Calculated properties

formula & space group & system & method & remark & ionization energy [eV] & lab value \\
\hline
Cl$_2$HfN$_2$Ti & P2$_1$/m & 2D sheet, 1 layer & PBE+D3(BJ) & - & 6.33 & - \\
CuLaOSe(100) surface & P4/nmm & 8.0 Å film & HSE03 & - & 4.13 & - \\
CrPS$_4$ & C2/m & 2D sheet, 2 layers & HSE & - & 6.63 & - \\
M'-LuTaO4 & P2/c & (010) surface, 5.4 Å film & GGA-PBEsol & - & 7.77 & - \\
wurtzite CdSe(10$\bar{1}$0) surface & - & 7.4 Å film & HSE06@PBE & - & 6.21 & CdSe (P63mc): ionisation energy 6.62 eV (photoemission) \\
O$_4$SiTi(100) surface & Pmn2$_1$ & 8.4 Å film & GGA-PBEsol & - & 6.22 & - \\
HfO2 & P42/nmc & (100) surface, 3.6 Å film & rSCAN & - & 6.48 & - \\
wurtzite InAs & P63mc & (10-10) surface, 14.9 Å film & GGA-PBE & - & 4.77 & InAs (F-43m): ionisation energy 5.31 eV (photothreshold) \\
SnSSe & P3m1 & sheet, 1 layer & RPBE+D3 & doubtful & 5.75 & - \\
InS & - & neutral S vacancy in a sheet, 36-atom cell & GGA-PBE & doubtful & 5.92 & - \\
SrH2 & Fm-3m & (110) surface, 10.4 Å film & PBE+D4 & - & 3.15 & - \\
Sb$_2$Se$_2$Te & - & 2D sheet, under +1.5% of biaxial strain in its plane & PBE+D3(BJ) & doubtful & 5.12 & - \\
ZnS & R3m & (11-20) surface, 9.6 Å film & GGA-PBE & - & 6.13 & ZnS (phase not stated): ionisation energy 7.6 eV \\
ilmenite-type GeMgO$_3$(0001) surface & R$\bar{3}$ & 4.6 Å film & PBE+rVV10L & - & 5.04 & - \\
SSe$_2$Zn$_3$(10$\bar{1}$0) surface & P6$_3$mc & 3.4 Å film & RPBE & - & 5.74 & - \\
ordered Bi$_2$S$_{1.5}$Te$_{1.5}$ & C2/m & 2D sheet, 1 layer & DFT-LDA & - & 5.75 & - \\
ordered WSe$_{1.5}$Te$_{0.5}$ & C2/m & 2D sheet, 2 layers & HSE06@PBE & - & 4.62 & - \\
ordered Sn$_{0.5}$Ge$_{0.25}$Si$_{0.25}$(11$\bar{2}$0) surface & R3m & 6.3 Å film, hydrogen-capped & DFT-LDA & - & 4.85 & - \\
SSeZr & - & 2D sheet & GGA-PBE & - & 5.82 & - \\
AsGaInP(11$\bar{2}$0) surface & R3m & 8.3 Å film & GGA-PBE & - & 5.08 & - \\
TaC & F-43m & (110) surface, 6.8 Å film & r²SCAN+rVV10 & - & 4.39 & - \\
Sn2SiGe3 & Cm & (010) surface, 8.5 Å film, hydrogen-capped & GGA-PBE & - & 4.63 & - \\
GeSb$_4$Se$_4$SnTe$_4$ & - & 2D sheet & GGA-PBEsol & - & 4.88 & - \\
periclase (MgO) & - & (110) facet, 9.0 Å film & PBE+D3 & - & 4.68 & MgO (Fm-3m): ionisation energy 6.7 eV (MIES) \\
ordered In$_{0.5}$Ga$_{0.5}$S & R3m & 2D sheet, 1 layer & PBEsol+D3 & doubtful & 6.57 & - \\
As4Se5S & - & sheet & GGA-PBE & - & 5.55 & - \\
ordered PbS$_{0.8}$Te$_{0.2}$(110) surface & C2/m & 8.2 Å film & DFT-LDA & - & 4.91 & - \\
N$_2$SiZn(11$\bar{2}$0) surface & P3m1 & 9.1 Å film & revPBE+D3(BJ) & - & 5.01 & - \\
ordered Ge$_{0.25}$Si$_{0.75}$(010) surface & P2$_1$/m & 7.8 Å film, hydrogen-capped & GGA-PBE & - & 4.86 & - \\
SnGeSeTe & P21/m & sheet, 1 layer & HSE06@PBE & doubtful & 4.35 & - \\
wurtzite AlN(10$\bar{1}$0) surface & P6$_3$mc & 13.5 Å film & PBE+D3(BJ) & - & 5.58 & AlN (P63mc): ionisation energy 9.5 eV (air-exposed epitaxial film, unchanged after sputter and anneal, synchrotron ARUPS) \\
CaCl$_{12}$Mg$_4$Zn & - & 2D sheet & revTPSS & - & 8.15 & - \\